Computed values

trichromium silicide (space group Pm3̄n); DFT-LDA; Cr spin magnetic moment ms: 0.00 μ_B
chromium(II) chloride (space group Pnnm); r2SCAN+U; Cr spin magnetic moment ms: 3.44 μ_B [expt.: ordered moment 3.86 μB (distorted rutile, for Cr)]
CuCrO2 (space group R-3m); vdW-DF-cx; Cr spin magnetic moment ms: 2.27 μ_B [expt.: ordered moment 2.8 μB (for Cr, give or take 0.2, the largest moment of an elliptical helix, at 5 K, by neutron diffraction, on a single crystal)]
PdCrO₂ (space group R3̄m); vdW-DF-cx; Cr spin magnetic moment ms: 2.15 μ_B [expt.: ordered moment 2.2 μB (for Cr, at 2 K, by neutron diffraction, on a single crystal)]
FeSi-type chromium monosilicide; PBE+D3; Cr spin magnetic moment ms: 0.00 μ_B
chromic sulfate (space group R3̄); B3LYP; Cr spin magnetic moment ms: 2.44 μ_B
rutile chromium dioxide; HSE; Cr spin magnetic moment ms: 1.81 μ_B
chromium tetraphosphide (space group C2/c); BEEF-vdW; Cr spin magnetic moment ms: 0.58 μ_B
CrSb2 (space group Pnnm); r2SCAN+D3 (remark: D3 may have made this false); Cr spin magnetic moment ms: 3.01 μ_B [expt.: ordered moment 1.9 μB (orthorhombic marcasite, for Cr, neutron diffraction)]
dichromium nitride (space group P3̄1m); vdW-DF-cx; Cr spin magnetic moment ms: 0.00 μ_B
pseudo-hollandite TlCr₅Se₈; r2SCAN0; Cr spin magnetic moment ms: 3.06 μ_B
chromium(III) oxychloride (space group Pmmn); PBE+U; Cr spin magnetic moment ms: 2.51 μ_B
spinel cadmium chromite; GGA-PBEsol; Cr spin magnetic moment ms: 2.33 μ_B
yttrium chromate(V) (space group I4₁/amd); B3LYP; Cr spin magnetic moment ms: 0.76 μ_B
spinel zinc chromite; rVV10; Cr spin magnetic moment ms: 2.32 μ_B
chromium(II) fluoride (space group P2₁/c); GGA-PBE; Cr spin magnetic moment ms: 3.00 μ_B [expt.: ordered moment 3.6 μB (for Cr, give or take 0.2, at 1.9 K, by neutron diffraction, on a powder)]
CrF3 (space group R-3c); r2SCANh; Cr spin magnetic moment ms: 2.40 μ_B [expt.: ordered moment 3 μB (rhombohedral VF3 type, for Cr, neutron diffraction)]
Cr3B4 (space group Immm); vdW-DF-cx; Cr spin magnetic moment ms: 0.00 μ_B
chromium gallium carbide (space group P6₃/mmc); vdW-DF-cx; Cr spin magnetic moment ms: 0.43 μ_B
samarium chromite (space group Pnma); BLYP (remark: 4f moments left out); Cr spin magnetic moment ms: 2.29 μ_B
Cr₂₃C₆ (space group Fm3̄m); PBE0; Cr spin magnetic moment ms: 3.61 μ_B
Cr₅B₃ (space group I4/mcm); GGA-PBEsol; Cr spin magnetic moment ms: 0.00 μ_B
AlB2-type chromium diboride (space group P6/mmm); B3LYP; Cr spin magnetic moment ms: 2.32 μ_B [expt.: ordered moment 0.5 μB (for Cr, in a cycloidal order, by neutron scattering, on a very thin sample)]
α-chromium; r²SCAN; Cr spin magnetic moment ms: 2.52 μ_B [expt.: ordered moment 0.6 μB (for Cr, bulk)]